Calculated properties

| Crystal | Symmetry | System | lab value | Theory | Theoretical band gap [eV] |
|---|---|---|---|---|---|
| CoSBr | Pmmn | freestanding sheet, 4-layer | - | rev-vdW-DF2 | 0.00 |
| CeIr₂Si₂ | I4/mmm | - | CeIr2Si2 (phase not stated): band gap = 0 eV (a metal, no gap) | DFT-PBEsol | 0.00 |
| CrTaO₄(110) | I4₁md | 7.0 Å thin film | bulk CrTaO4 (alloy, P42/mnm): band gap = 2.82 eV (UV-vis diffuse reflectance) | DFT-r2SCAN | 1.75 |
| Na2HCl | - | (11-20) film, about 7 Å thick ({110} on the underlying cubic axes), with F for the outermost Cl | - | HSEsol | 3.68 |
| GeBi₂Te₄ | R3m | - | GeBi2Te4 (trigonal, R-3m): band gap = 0.19 eV | DFT-HSE06 | 0.48 |
| Ge2Sb4SeTe7 | Cm | sheet, 1 layer | - | DFT-HSE06 | 0.72 |
| ReAg₂Cl₆ | R-3 | - | - | DFT (LDA) | 0.24 |
| wurtzite GaAs(11-20) | P6₃mc | 6.0 Å thin film | bulk GaAs (phase not stated): band gap = 1.4 eV (direct, absorption edge) | HSE06@PBE | 1.43 |
| HfTiO₄(100) | I-4m2 | 3.9 Å thin film | HfTiO4 (orthorhombic, Pbcn): optical gap = 3.42 eV (film, annealed, indirect allowed transition, XPS Hf:Ti 0.38:0.62, optical absorption) | DFT-HSE06 | 5.46 |
| α-Li₂O(111) | - | 10.5 Å thin film | bulk Li2O (Fm-3m): optical gap = 6.6 eV (optical absorption) | DFT-PBE | 3.12 |
| Hf₃ZrS₄Se₄ | P3m1 | freestanding sheet, layer count 1 | - | PBE0@PBE | 2.21 |
| 2H-ZnS(10-10) | - | 9.8 Å thin film | bulk ZnS (2H, P63mc): band gap = 3.91 eV (2 K, gap at Gamma) | DFT-PBE | 2.37 |